When CoAgAl2 (P4mm) is calculated with r²SCAN, the total magnetic moment per atom is 0.25 μB/atom. When Rb2Fe2P2O9 (P-1, No. 2) is calculated with r²SCAN, the total magnetic moment per atom is 0.00 μB/atom. When L12 Fe3Pt (Pm-3m) is calculated with PBEsol, the total magnetic moment per atom is 2.03 μB/atom. As measured, it has a saturation moment per atom of 2.2 μB (Cu3Au (L1_2) type, ordered, extrapolated to 0 K, magnetization). We ran r2SCAN+rVV10 on Co6Cu (R-3m) (+2% biaxial strain in the (0001) plane) and found that its total magnetic moment per atom is 1.55 μB/atom. We ran PBEsol on WCrO4 (P-42_1m, No. 113) ((110)-plane biaxial strain: -1.5%) and found that its total magnetic moment per atom is 0.00 μB/atom. We ran LDA on MnFeNi6 (Fm-3m, No. 225) and found that its total magnetic moment per atom is 1.19 μB/atom. When tetragonal Mn2Sb is calculated with rVV10, the total magnetic moment per atom is 0.00 μB/atom. As measured, it has a saturation moment per atom of 0.627 μB (tetragonal). We ran PBE on CrVO3 (R32, No. 155) ((0001)-plane biaxial strain: +1%) and found that its total magnetic moment per atom is 0.00 μB/atom. We ran PBEsol on MnCo3 (P4/mmm, No. 123) and found that its total magnetic moment per atom is 2.07 μB/atom. When Co0.75Mn0.25 (alloy, Fm-3m) is measured, the saturation moment per atom is 0.5 μB (magnetisation). We ran r2SCAN+rVV10 on CaMn2PAs (P3m1, No. 156) (pressurized to 2 GPa) and found that its total magnetic moment per atom is 0.00 μB/atom. When RhCoAl2 (P4/mmm) is calculated with PBE, the total magnetic moment per atom is 0.06 μB/atom. When calcite-type MnCO3 (uniaxial strain ∥ [11-20]: -0.5%) is calculated with PBEsol, the total magnetic moment per atom is 0.00 μB/atom. We ran r²SCAN on CaNi3Pt4O12 (Im-3, No. 204) and found that its total magnetic moment per atom is 0.30 μB/atom. When ZrVCN (P4/mmm) (on the lattice of ZrNbCN) is calculated with PBEsol (remark: doubtful), the total magnetic moment per atom is 0.13 μB/atom. We ran PBEsol on Ti4Ru5Ni (P4/mmm, No. 123) ((110)-plane biaxial strain: -1.5%) and found that its total magnetic moment per atom is 0.12 μB/atom. When a 2D sheet of VTaAs2Br2 (under an in-plane biaxial strain of +0.5%) is calculated with PBEsol, the total magnetic moment per atom is 0.18 μB/atom. We ran BLYP on MgCo2O3 (P3m1, No. 156) and found that its total magnetic moment per atom is 1.00 μB/atom. We ran PBEsol on HfTiN2 (P-6m2, No. 187) and found that its total magnetic moment per atom is 0.17 μB/atom. We ran PBE on AgCrS2 (R3m, No. 160) (collinear AFM, moments changing sign from one (10-10) plane to the next) and found that its total magnetic moment per atom is 0.00 μB/atom. When B2 CoFe (Pm-3m) is calculated with MS2, the total magnetic moment per atom is 2.32 μB/atom. In experiments on CoFe (Pm-3m), the saturation moment per atom is 2.4 μB (nearly complete atomic order). When HfVSe4 (Cmmm, No. 65) is calculated with HSE06, the total magnetic moment per atom is 0.21 μB/atom. When Ce2SnS5 (Pbam, No. 55) ((100)-plane biaxial strain: +0.5%) is calculated with LDA, the total magnetic moment per atom is 0.17 μB/atom. We ran PBE on CoRuGeSi (P21) and found that its total magnetic moment per atom is 0.24 μB/atom. When CuInBr4 (P3m1, No. 156) is calculated with LDA, the total magnetic moment per atom is 0.02 μB/atom.